Computed values

1. MnSbPO5 (C2/m): r2SCAN meta-GGA magnetization M 0.00 μB per atom
2. CdI2-type vanadium ditelluride, [0001] axis strained by +3%, remaining dimensions unchanged: PBE+D3(BJ) magnetization M 0.26 μB per atom
3. Fe2CoPd5 (P4/mmm): DFT (PBEsol) magnetization M 1.22 μB per atom
4. CrAu4 (I4/m), -0.5% [100] uniaxial strain: DFT (PBE) magnetization M 0.77 μB per atom
5. PbTi2HfO6 (R32): vdW-DF-cx magnetization M 0.15 μB per atom
6. CuSn2GeO4 (Cm): DFT-LDA magnetization M 0.00 μB per atom
7. NiFe (R-3m): r2SCAN meta-GGA magnetization M 1.74 μB per atom; vs experiment: Fe0.5Ni0.5 (alloy, Fm-3m): saturation moment per atom = 1.56 μB (single crystal, 300 K, disordered, volume magnetization)
8. Cs2LiFeF6 (P-3m1), same cell size and shape as Rb2LiFeF6: PBE+U magnetization M 0.50 μB per atom
9. Ag3CoF6 (R-3): PBE+U magnetization M 0.40 μB per atom
10. B2 CoFe (Pm-3m), biaxial ε∥ = -2%, (001) plane: DFT (PBEsol) magnetization M 2.21 μB per atom; vs experiment: unstrained CoFe (CuZn type, Pm-3m): saturation moment per atom = 2.35 μB (0 K, ordered state)
11. TaCrN2 (P4/mmm), biaxial ε∥ = +3%, (001) plane: DFT-LDA magnetization M 0.59 μB per atom
12. Mn3Se2 (P4mm): r2SCAN meta-GGA magnetization M 2.61 μB per atom
13. VCrCl6, sheet, +1% uniaxial strain in its plane, at right angles to a shortest lattice vector, other dimensions held: HSE06 hybrid DFT magnetization M 0.62 μB per atom
14. Na3Fe3PdO8 (R-3m): DFT (PBE) (remark: not the ground state; doubtful: the cells may be in different spin or electronic states, so their differences needn't come from the stated change) magnetization M 0.99 μB per atom
15. BaSrFeBiO6 (F-43m), pressurized to 4 GPa: DFT (PBEsol) (remark: not the ground state) magnetization M 0.29 μB per atom
16. NiPt (R-3m): DFT-LDA magnetization M 0.44 μB per atom; vs experiment: NiPt (disordered, Fm-3m): saturation moment per atom = 0.25 μB (disordered, vibrating sample magnetometer)
17. NiGaAs (F-43m), same cell size and shape as NiSiAs: DFT-LDA magnetization M 0.00 μB per atom
18. MnVAsSb (P3m1), pressurized to 2 GPa: r2SCAN meta-GGA magnetization M 1.10 μB per atom
19. CuFe (P-6m2), same cell size and shape as NiFe: SCAN magnetization M 1.37 μB per atom; vs experiment: unstrained CuFe (alloy, Fm-3m): saturation moment per atom = 1.162 μB (0 K, saturation magnetization)
20. Pb2RuHfO6 (I4/m): DFT (PBEsol) magnetization M 0.20 μB per atom
21. K2NiO2 (I4/mmm), biaxial ε∥ = -2.4%, (001) plane: TASK magnetization M 0.40 μB per atom
22. MnRhNiSn (F-43m): revPBE magnetization M 1.08 μB per atom; vs experiment: MnRhNiSn (L2_1 Heusler, Fm-3m): saturation moment per atom = 1.01 μB
23. LiFePO4 (lithium iron phosphate) (R-3), biaxial ε∥ = +1.5%, (0001) plane: DFT (PBEsol) (remark: not the ground state) magnetization M 0.00 μB per atom; vs experiment: unstrained LiFePO4 (orthorhombic olivine, Pnma): saturation moment per atom = 0.6286 μB (single crystal, in a saturating field, 5 K, pulsed-field magnetization)
24. Pr2CuO4 (praseodymium cuprate) (I4/mmm): DFT (PBE) magnetization M 0.50 μB per atom
25. NiO (nickel oxide) (R-3m), +1% [11-20] uniaxial strain: DFT (PBEsol) magnetization M 0.00 μB per atom
26. CoNiRhAl (I-4m2): LAK magnetization M 0.73 μB per atom
27. MnAu2 (I4/mmm), pressurized to 10 GPa: DFT (PBEsol) magnetization M 1.32 μB per atom; vs experiment: MnAu2 (tetragonal, I4/mmm) at ambient pressure: saturation moment per atom = 1.16 μB (in a saturating field, field-induced ferromagnetic state, extrapolated to infinite field and 0 K, magnetization)
28. corundum-type V2O3 (R-3c): DFT-LDA magnetization M 0.42 μB per atom
29. PdNi (P-3m1): DFT (PBE) magnetization M 0.49 μB per atom
30. Co4Pt3Pd (Pmmm): DFT (PBEsol) magnetization M 1.10 μB per atom
31. crednerite CuMnO2, +0.75% [010] uniaxial strain: DFT (PBE) (remark: doubtful: the smearing may have much effect on the result) magnetization M 1.00 μB per atom
32. CoAl (cobalt aluminide) (R-3m), biaxial ε∥ = +1%, (0001) plane: LDA (VWN) magnetization M 0.62 μB per atom